DFT results

formula & symmetry & system & method & remark & result & observed \\
\hline
chalcopyrite ZnGeAs$_2$ & I$\bar{4}$2d & Ta-on-Ge substitution (Ta$_{Ge}$), 25% Ta & HSE06 hybrid DFT & - & calculated largest gap near E$_F$ 0.677 eV; calculated energy gap between occupied and unoccupied states 0.000 eV & undoped ZnGeAs2 (chalcopyrite, I-42d): band gap = 1.15 eV (at Γ) \\
Ag$_2$HgO$_4$ & I4$_1$/a & Zn-on-Ag substitution (Zn$_{Ag}$), 1 in 8 & DSH & - & calculated largest gap near E$_F$ 1.505 eV; calculated energy gap between occupied and unoccupied states 1.505 eV; net spin magnetization integrated over the cell 1 μB; maximum local spin moment 0.261 μB & - \\
α-PbO2-type SnO2 & Pbcn & - & revPBE0 & - & calculated largest gap near E$_F$ 3.885 eV; calculated energy gap between occupied and unoccupied states 3.885 eV & SnO2 (Pbcn): band gap = 3.74 eV (film, optical transmission) \\
Cd$_5$ZnSe$_4$Te$_2$ & Cm & - & r²SCAN+D3(BJ)-ATM & - & calculated largest gap near E$_F$ 0.961 eV; calculated energy gap between occupied and unoccupied states 0.961 eV & - \\
α-CdP$_2$ & - & - & r²SCAN+SOC & doubtful: the k-points may have missed a band edge, or a crossing of bands & calculated largest gap near E$_F$ 1.729 eV; calculated energy gap between occupied and unoccupied states 1.729 eV & CdP2 (P43212): band gap = 2.02 eV (single crystal, 293 K) \\
TiBr2I & Amm2 & neutral I interstitial, 32-atom cell & r²SCAN+D3(BJ) & - & calculated largest gap near E$_F$ 0.341 eV; calculated energy gap between occupied and unoccupied states 0.000 eV & - \\
ZnGeO3 & Pnma & Se substituting for Zn, 1 in 8 & evGW@r²SCAN & doubtful & calculated largest gap near E$_F$ 2.589 eV & - \\
PbFe2HfO6 & Amm2 & H substituting for O (next to 1 Fe and 1 Hf), 16.7% H & HSE06 hybrid DFT & not the ground state; doubtful: two programs disagree under PBEsol & calculated largest gap near E$_F$ 2.409 eV & - \\